cubic Ti₆TlSb (Pm3̄) by r2SCAN => maximum local moment m_max 0.70 μB, magnetization 0.00 T, abs(P(E_F)) 0.00 %, E(lowest non-FM order) − E(FM) -8 meV per magnetic atom
cubic rubidium closo-dodecaborate (Fm3̄) by diffusion Monte Carlo on cohesion (with LDA's fixed nodes) => diffusion Monte Carlo cohesive energy 4.36 eV per atom
orthorhombic Y₂GaGe₂ (Immm) by the RPA on the bulk modulus (on r2SCAN's orbitals) => RPA bulk modulus 92.6 GPa
Mn5Co6Al (Cmmm) by PBEsol+DMFT at 600 K with a fixed double counting => minimum of the magnetic-ion character at the VBM and at the CBM (DMFT, 0 if gapless or if the gap is set by a wide band) 0.00 %, site-averaged persistent magnetic moment μ_Mn in DMFT 3.20 μB
hexagonal Zr₇Ir₃ (P6₃mc) by r2SCAN => formation energy per atom -0.7 eV per atom
rhombohedral Mg₄Pd₃ (R3̄) by r2SCAN => volume per atom 16 Å³/atom
K2SnO3 (Pnma) by r2SCAN => volume per atom 17 Å³/atom [experimental value: volume 17.66 Å³/atom (diffraction)]
rhombohedral Sc₃Fe₇B₂(011̄8) surface (R3̄m) by r2SCAN => E_vac − E_F 3.9 eV
tetragonal V₂SiO₅ (I4₁/amd) by HSE06 => E (HSE06) 233 GPa, rigidity modulus 89 GPa, bulk modulus 205 GPa, G_min 76.9 GPa
triclinic Ge₄SeS₃ (P1̄) by G₀W₀@HSE06 => minimum direct G0W0 band gap (HSE06 starting point) 2.00 eV, smallest vertical gap relative to the band gap E_g, both from HSE06-based G₀W₀ 0.06 eV
orthorhombic Cu₂SnSeS₂ (Cmc2₁) by the RPA on the volume (on r2SCAN's orbitals) => RPA equilibrium volume 20.93 Å³/atom
orthorhombic C₄H₆O₃N₂ (P2₁2₁2₁) by r2SCAN+D4 => volume per atom 9 Å³/atom [experimental value: volume 9.56 Å³/atom (293 K, diffraction)]
cubic FeTiTe (F4̄3m) by the relaxation of a second structure type (r2SCAN) => calculated Kohn–Sham gap of the ZrBeSi-type polymorph relative to the original structure -1.28 eV, volume change on transformation to the ZrBeSi-type structure -1.2 %
half-Heusler ZrCoBi by r2SCAN+rVV10 => magnetic moment 0.0 Bohr magnetons per atom
tetragonal MnNi₆Zn (P4/mmm) by r2SCAN => volume per atom 11 Å³/atom
La12Co6Ge (Im-3) by r2SCAN (remark: the magnetic order is undecided) => magnetic moment 0.0 Bohr magnetons per atom
triclinic CoC₄H₂O₄·3H₂O (P1̄) by the RPA on the spins' coupling (on r2SCAN+U's orbitals) (remark: too small to rank the orders) => E_AFM − E_FM (RPA) 0.0 meV per magnetic atom
orthorhombic LaNiSi₂ (Cmcm) by PBEsol+DMFT at 600 K with a fixed double counting, paramagnetic => paramagnetic DMFT band gap 0.0 eV, DFT+DMFT mass enhancement factor 1.08, Sommerfeld parameter γ per f.u. in dynamical mean-field theory (DMFT) 4.7 mJ/(mol K²), maximum instantaneous local moment along a single axis (DMFT) 0.99 μB, maximum persistent local magnetic moment along one axis in the paramagnetic state (DMFT) 0.00 μB
monoclinic Zr₂ZnAs(201̄) surface (P2₁/m) by r2SCAN => γ_surf 1.6 J/m^2
Na5InCl8 (Cmmm) by r2SCAN => density 2.42 g/cm^3, ΔE vs. competing phases 1 meV/atom, cohesive energy of the solid 3.20 eV per atom
tetragonal MgBeSi₂P₄ (I4̄) by the RPA on formation and cohesion (on r2SCAN's orbitals) => RPA cohesive energy 3.82 eV per atom, RPA energy of formation ΔE_f -0.46 eV per atom
tetragonal Ra₄Ta₄O₁₁ (P4/mmm) by r2SCAN+DMFT at 600 K => minimum of the magnetic-ion character at the VBM and at the CBM (DMFT, 0 if gapless or if the gap is set by a wide band) 0.00 %
tetragonal La₅Sb₄S (I4/m) by r2SCAN => bulk modulus K 59 GPa
cubic Cs₂NaAlF₆ (Fm3̄m) by r2SCAN => volume per atom 16 Å³/atom [experimental value: Cs2NaAlF6 (R-3m): volume 16.46 Å³/atom (diffraction)]